Calculated properties

Task: estimate the HSE06@PBE result for the (11-20) surface plane of AlGaO3 (space group R3c) (thickness t = 7.3 Å).
Answer: ionization potential 8.34 eV

As measured, the (110) surface of AlSb (F-43m) has an ionisation energy of 5.22 eV (single crystal, (110) face, 2e+17 carriers per cm³, 300 K, p-type, photoemission threshold).
Q: What does rSCAN give for the (110) surface plane of AlSb (aluminum antimonide) (space group F-43m) (thickness t = 15.4 Å)?
A: The ionization potential is 5.11 eV.

Q: What does PW91 give for the (100) surface plane of BiTaTe4 (space group Pmn2_1) (thickness t = 7.8 Å)?
A: The ionization potential is 4.65 eV.

Task: estimate the DFT-PBEsol result for a v_Se⁰ center (site 1 of 6) in a sheet of Bi3SbSe6 (20-atom simulation cell) (remark: doubtful).
Answer: ionization potential 5.22 eV

Task: estimate the DFT-PBE result for the (100) surface plane of ordered Zr0.5Ti0.5O2 (space group C2/m) (thickness t = 15.6 Å).
Answer: ionization potential 6.08 eV

Task: estimate the DFT (r2SCAN) result for the (100) surface of Ba2PdO3 (space group Immm) (3.9 Å film).
Answer: ionization potential 1.70 eV

Q: What does r2SCAN+rVV10 give for a (10-10) slab of AlAs (aluminum arsenide) (approximately 14 Å thick, with P on the outermost As sites)?
A: The ionization potential is 5.73 eV.

Q: What does DFT-PBEsol give for a freestanding sheet of BiSb3Te6?
A: The ionization potential is 5.06 eV.

Q: What does AM05 give for the (100) surface plane of orthorhombic magnesium germanium nitride (space group Pna2_1) (thickness t = 5.5 Å)?
A: The ionization potential is 4.71 eV.

Q: What does DFT-PBE give for the (11-20) surface plane of BInP2 (space group P3m1) (thickness t = 7.2 Å)?
A: The ionization potential is 4.82 eV.

Task: estimate the r2SCAN+D4 result for the (11-20) surface plane of CuPt-ordered In0.5Ga0.5As (space group R3m) (thickness t = 10.4 Å).
Answer: ionization potential 5.12 eV

Experimentally, SnO2 (rutile, P42/mnm) has an ionisation energy of 8.5 eV.
Task: estimate the revPBE+D3(BJ) result for the (101) surface plane of rutile tin dioxide (space group P4_2/mnm) (thickness t = 10.8 Å).
Answer: ionization potential 7.10 eV

Task: estimate the HSE06@PBE result for a freestanding sheet of Sb2SeTe2 (space group Pm) (thickness of 2 layers) (remark: doubtful).
Answer: ionization potential 5.01 eV

Q: What does DFT-PBEsol give for the (10-10) surface of Sr2MgH6 (space group P-3m1) (18.7 Å film)?
A: The ionization potential is 2.80 eV.

Task: estimate the DFT (LDA) result for the (11-20) surface plane of ordered In0.5Ga0.5As0.5Sb0.5 (space group R3m) (thickness t = 4.3 Å).
Answer: ionization potential 5.22 eV

Task: estimate the DFT (LDA) result for the (100) surface of AlPS4 (space group I-4) (5.5 Å film).
Answer: ionization potential 6.28 eV